crystal & symmetry & system & experiment & method & remark & result \\
\hline
Ba2ZrTiO6 & Fm-3m & at 5 GPa & - & GGA-PBE & - & average electron effective mass 0.62 mₑ \\
ordered ZnSe$_{0.75}$Te$_{0.25}$ & #156 & - & - & mBJ & - & average electron effective mass 0.19 mₑ \\
ordered Rb$_{0.5}$K$_{0.5}$Au & #225 & under 2 GPa & - & GGA-PBEsol & - & lowest zone-centre optic mode frequency (negative when imaginary) 40.57 1/cm \\
Pd8In2Se & P4/mmm & - & - & DFT-LDA & - & average volume per atom 15.5 Å³/atom \\
Fe3Co2Pt7 & P-4m2 & - & - & MACE-MPA-0 (machine-learned potential) & without LO-TO splitting & highest phonon wavenumber at q = 0 (without LO–TO splitting) 204 1/cm \\
ordered Ba$_{0.5}$Sr$_{0.5}$Cl$_2$ & #123 & - & - & HSE06@PBE & - & calculated energy band gap 6.46 eV \\
ordered CdS$_{0.75}$Se$_{0.25}$ & #8 & -3% isotropic strain within the (001) plane & - & HSE06@PBE & - & calculated minimum direct band gap 1.670 eV \\
MoWO$_5$ & #38 & - & - & CHGNet 0.3.0 (machine-learned potential) & - & average volume per atom 14.2 Å³/atom \\
LaCo$_2$B$_2$ & #139 & -0.8% isotropic strain within the (001) plane & unstrained LaCo2B2 (I4/mmm): band gap 0 eV (metallic, no gap) & r²SCAN & - & calculated energy band gap 0.00 eV \\
Li$_2$GaAlO$_4$ & #164 & - & - & GGA-PBEsol & - & mass density 3.516 g/cm³; mean nearest-neighbor separation 1.813 Å; a-axis length 2.932 Å; unit-cell edge length c 11.08 Å; average of the 2 shortest interatomic distances from the Li site 1.760 Å \\
c-HfO$_2$ & - & - & density 10.43 g/cm³ (cubic), a = 5.12 Å (fluorite) & GGA-PBEsol & - & mass density 11.05 g/cm³; mean nearest-neighbor separation 2.174 Å; a-axis length 5.020 Å; minimum nearest-neighbour distance for Hf 2.174 Å \\
Ba2BiTaO6 & Pmm2 & +3% biaxial strain in the (001) plane & Ba2BiTaO6 (R-3): band gap 3.2 eV (film, 40 nm, optical absorption) & HSE06@PBE & - & calculated minimum direct band gap 3.357 eV \\
PrBi$_2$O$_4$I & #123 & +1% uniaxial deformation along [100] & unstrained PrBi2O4I (P4/mmm): volume 18.94 Å³/atom (diffraction) & GGA-PBEsol & - & average volume per atom 18.6 Å³/atom \\
Ba$_2$SrTi$_3$O$_9$ & #8 & +0.75% isotropic strain within the (001) plane & - & SevenNet-l3i5 (machine-learned potential) & - & average volume per atom 13.3 Å³/atom \\
SrSnO$_2$ & #11 & - & - & rev-vdW-DF2 & doubtful & average volume per atom 20.1 Å³/atom \\
AlB$_7$N$_8$ & #8 & under 2 GPa & - & PBE+D3(BJ) & doubtful & hole effective mass (harmonic mean over directions) 1.096 mₑ \\